{"compound": "CaLaNi2Si4", "space_group": "Amm2", "method": "HSE06", "formation energy [eV per atom]": -0.71}
{"compound": "intermetallic TiNiIn5", "space_group": "P4/mmm", "method": "HSE06", "lowest optical phonon at the zone centre (negative if imaginary) [cm⁻¹]": 73.81}
{"compound": "PF3", "space_group": "Ama2", "method": "LDA", "lowest optical phonon at the zone centre (negative if imaginary) [cm⁻¹]": 34.67}
{"compound": "orthorhombic-I HfO2", "method": "r2SCAN", "static dielectric constant": 20.7, "experiment": "HfO2 (phase not stated): static permittivity = 25 (298 K)"}
{"compound": "intermetallic Hf3NbSn2", "space_group": "Amm2", "method": "MACE-MPA-0 (machine-learned potential)", "volume [Å³ per atom]": 21.0}
{"compound": "CuAgAl2C2O2Cl8", "space_group": "P1", "system": "uniaxial strain ∥ [010]: -1.5%", "method": "rVV10", "volume [Å³ per atom]": 23.3}
{"compound": "Au4CuIn", "space_group": "C2/m", "system": "on the lattice of Au4AgIn", "method": "HSE06", "computed band gap [eV]": 0.00}
{"compound": "magnesium lutetium iridium oxide (MgLu2IrO6)", "space_group": "R-3", "method": "vdW-DF", "volume [Å³ per atom]": 12.4}
{"compound": "LuTaO4", "space_group": "Cmc21", "system": "on the lattice of LaTaO4", "method": "PBEsol", "mean electronic relative permittivity": 4.797, "long-wavelength refractive index (mean over directions)": 2.190, "experiment": "unstrained LuTaO4 (M'-type fergusonite, P2/a, P2/c): electronic permittivity = 4.18 (ceramic, 300 K, infrared reflectivity fit)"}
{"compound": "magnesium zinc oxide (Mg2ZnO3)", "space_group": "P21/m", "method": "rigid-ion Morse (force field)", "volume [Å³ per atom]": 9.4}
{"compound": "fluorite-type PtSn2", "method": "PET-OMAD-S (machine-learned potential)", "lowest optical phonon at the zone centre (negative if imaginary) [cm⁻¹]": 128.4}
{"compound": "intermetallic YMoPb", "space_group": "P4/nmm", "system": "keeping the YMoGe lattice", "method": "r2SCAN", "remark": "without LO-TO splitting", "highest zone-center phonon frequency [cm⁻¹]": 262}
{"compound": "Cs3RbCu2AsP", "space_group": "Pm", "method": "r²SCAN+D3(BJ)", "remark": "doubtful", "mean electronic relative permittivity": 6.109, "long-wavelength refractive index (mean over directions)": 2.472}
{"compound": "PtCu2", "space_group": "P-62m", "system": "on the lattice of NiCu2", "method": "PBEsol", "computed band gap [eV]": 0.00}
{"compound": "ordered Cd0.25Mg0.75Se0.25Te0.75", "space_group": "P3m1", "method": "PBEsol", "bulk modulus [GPa]": 39}
{"compound": "lanthanum yttrium antimonide (LaYSb)", "space_group": "P4/nmm", "method": "HSE06", "density of states within about 0.4 eV of the Fermi level [states/eV per atom]": 0.656}
{"compound": "ZrC", "space_group": "P6/mmm", "method": "r2SCAN", "volume [Å³ per atom]": 13.7, "experiment": "ZrC (Fm-3m): volume = 12.98 Å³/atom (298 K, diffraction)"}
{"compound": "rutile SnO2", "space_group": "P42/mnm", "method": "evGW@r²SCAN", "computed smallest direct gap [eV]": 3.653, "experiment": "band gap = 3.6 eV (tetragonal)"}
{"compound": "intermetallic CaPtGa", "space_group": "P63/mmc", "method": "PBEsol", "density of states within about 0.2 eV of the Fermi level [states/eV per atom]": 0.621, "Drude plasma energy (mean over directions) [eV]": 6.181, "Drude plasma energy (in the basal plane) [eV]": 6.604, "Drude plasma energy (along c) [eV]": 5.233, "resistivity times mean free path, ρλ (mean over directions) [10⁻¹⁶ Ω m²]": 9.589, "resistivity times mean free path, ρλ (in the basal plane) [10⁻¹⁶ Ω m²]": 8.388}
{"compound": "ordered InP0.2As0.6Sb0.2", "space_group": "Imm2", "method": "PBEsol", "formation energy [eV per atom]": -0.15}
{"compound": "copper zinc telluride (CuZn3Te4)", "space_group": "P-43m", "system": "(110) plane strained biaxially by -2%", "method": "MACE-MPA-0 (machine-learned potential)", "remark": "without LO-TO splitting", "highest zone-center phonon frequency [cm⁻¹]": 174}
{"compound": "lead tantalum oxide (Pb3Ta2O8)", "space_group": "R-3m", "method": "DD-RSH-CAM+SOC", "computed band gap [eV]": 4.67}
{"compound": "PbZn3Se2Te2", "space_group": "Amm2", "system": "keeping the PbCd3Se2Te2 lattice", "method": "DD-RSH-CAM", "computed band gap [eV]": 1.65}
{"compound": "CsAlSe3", "space_group": "Cc", "system": "+0.8% biaxial strain in the (001) plane", "method": "r2SCAN", "computed band gap [eV]": 2.11}
{"compound": "intermetallic RuCo3Ni2", "space_group": "P3m1", "method": "PBEsol", "density of states within about 0.2 eV of the Fermi level [states/eV per atom]": 1.140, "spin polarisation near the Fermi level [%]": -49.61, "shear modulus (Hill average) [GPa]": 115.9, "Young's modulus (Hill average) [GPa]": 301.0, "elastic constant C11 [GPa]": 421.5, "elastic constant C12 [GPa]": 187.2}
{"compound": "zirconium titanium cobalt germanide (ZrTi2Co6Ge3)", "space_group": "Immm", "method": "PBEsol", "density of states within about 0.4 eV of the Fermi level [states/eV per atom]": 0.544, "spin polarisation near the Fermi level [%]": -7.71, "shear modulus (Hill average) [GPa]": 80.73, "Young's modulus (Hill average) [GPa]": 213.5, "highest zone-centre vibration of the computed cell [cm⁻¹]": 283.6, "largest spin moment on one atom [μB]": 1.018}
{"compound": "A15 Ta3Au", "space_group": "Pm-3n", "system": "uniaxial strain ∥ [001]: -0.5%", "method": "SCAN+rVV10", "volume [Å³ per atom]": 17.1, "experiment": "unstrained Ta3Au (Pm-3n): volume = 17.78 Å³/atom (diffraction)"}
{"compound": "intermetallic HfPb2", "space_group": "P21/m", "method": "OFR2", "volume [Å³ per atom]": 24.4}
{"compound": "zircon-type LaVO4", "method": "HSE06", "computed band gap [eV]": 4.55, "experiment": "LaVO4 (P21/c): optical gap = 3.4 eV (roughly, from a Tauc plot that assumes an indirect gap, at room temperature, by diffuse reflectance, on a polycrystal)"}
{"compound": "ScLaYAg", "space_group": "P4mm", "method": "optPBE-vdW", "density of states within about 0.2 eV of the Fermi level [states/eV per atom]": 1.547}
{"compound": "IrPSe", "space_group": "Pmn21", "method": "PBEsol", "volume [Å³ per atom]": 16.8}
{"compound": "lanthanum gold antimonide (LaAuSb2)", "space_group": "P4/nmm", "method": "BLYP", "remark": "doubtful", "density of states within about 0.2 eV of the Fermi level [states/eV per atom]": 0.362}